DFT results

At the rVV10 level, FeRh4ZnIn2 in P4/mmm shows a V/N of 15.6 A^3/atom.
According to PBEsol, tetragonal NbRh6Ga in P4/mmm has a V/N of 13.9 A^3/atom.
According to PET-OMat-S (machine-learned potential), orthorhombic Sr5Se2S2Te in Immm has a V/N of 31.3 A^3/atom.
According to r2SCAN, monoclinic Mg2Pb5S5Se2 in Cm has a V/N of 24.9 A^3/atom.
According to SevenNet-0 (machine-learned potential), monoclinic Zn4SSeTe2 in C2/m has a V/N of 21.1 A^3/atom.
At the PBEsol level, Fe2Co3Pd2 in C2/m shows a V/N of 12.0 A^3/atom.
According to PBEsol, Heusler NbCo2Al in Fm-3m has a V/N of 12.8 A^3/atom.
According to PBEsol, Ir2NiRhAl2 in P4mm (at 5 GPa) has a V/N of 12.8 A^3/atom.
At the PBEsol level, cubic Ag2MnI6 in Fm-3m shows a V/N of 32.2 A^3/atom.
According to PBEsol+D3, hexagonal xenon (Xe) in P6_3/mmc has a V/N of 53.7 A^3/atom.
According to r2SCAN, V4Co5Bi5 in I-4 has a V/N of 18.0 A^3/atom.
According to PBEsol, triclinic In3Ga3N3PAs2 in P1 has a V/N of 18.4 A^3/atom.
At the HSE06 level, orthorhombic NbCo6Si5 in Cmmm (under 6 GPa) shows a V/N of 10.7 A^3/atom.
According to r2SCAN, monoclinic NiAgCu6 in P2/m (under 5 GPa) has a V/N of 11.7 A^3/atom.
According to r2SCAN+D3(BJ), trigonal Sn2Pt3S5Se5 in P3m1 has a V/N of 21.8 A^3/atom.
According to r2SCAN+rVV10, cubic Nb6NiAg in Pm-3 has a V/N of 16.9 A^3/atom.
According to PBEsol, triclinic ZnIn3AsTe4 in P1 (P1 ordering, 44% unlike pairs) has a V/N of 31.8 A^3/atom.
At the PBEsol level, orthorhombic GeSi6C in Amm2 shows a V/N of 17.6 A^3/atom.
According to HSE06, orthorhombic PbCd2STe2 in Imm2 has a V/N of 35.3 A^3/atom.
At the PBEsol level, tetragonal Sc5Sb4Se in I4/m (uniaxial strain ε = +1.5% along [100]) shows a V/N of 23.7 A^3/atom.
At the HSE06+D3 level, monoclinic antimony sulfide (Sb2S3) in P2_1/m shows a V/N of 25.2 A^3/atom. Experimentally, Sb2S3 (Pnma) has a volume of 24.36 Å³/atom (diffraction).
According to PBEsol, orthorhombic TaW3 in Immm ((100) biaxial strain, ε = +1.5%) has a V/N of 16.4 A^3/atom.
According to PET-MAD-S 1.6 (machine-learned potential), cubic AgPd2Zn in Fm-3m (Fm-3m starting geometry) has a V/N of 15.1 A^3/atom.
At the MACE-MPA-0 (machine-learned potential) level, rhombohedral Y6IrS12 in R-3 shows a V/N of 23.0 A^3/atom.
At the r2SCAN level, monoclinic BaCaAl4O8 in Pm ((100) biaxial strain, ε = -2.25%) shows a V/N of 10.9 A^3/atom.
According to r2SCAN+D3(BJ), trigonal Al9In3N2 in P-3m1 has a V/N of 17.1 A^3/atom.
At the SevenNet-0 (machine-learned potential) level, orthorhombic AuAg4NiSn2 in Amm2 shows a V/N of 18.4 A^3/atom.
According to PBEsol, tetragonal Ba2IrO4 in I4/mmm has a V/N of 14.9 A^3/atom.
At the rev-vdW-DF2 level, Te in C2/c shows a V/N of 36.6 A^3/atom. As measured, Te (P3121) has a volume of 33.94 Å³/atom (diffraction).
At the HSE06+D3 level, C7H9N in Fdd2 (at 0.5 GPa) shows a V/N of 8.7 A^3/atom. Measurements on C7H9N (Fdd2) at ambient pressure find a volume of 9.48 Å³/atom (120 K, diffraction).
According to PET-OMat-S (machine-learned potential), La4CoNi3O10 in P-1 has a V/N of 13.1 A^3/atom.
At the vdW-DF2 level, trigonal RbCrTeO6 in P312 (under 15 GPa) shows a V/N of 13.1 A^3/atom.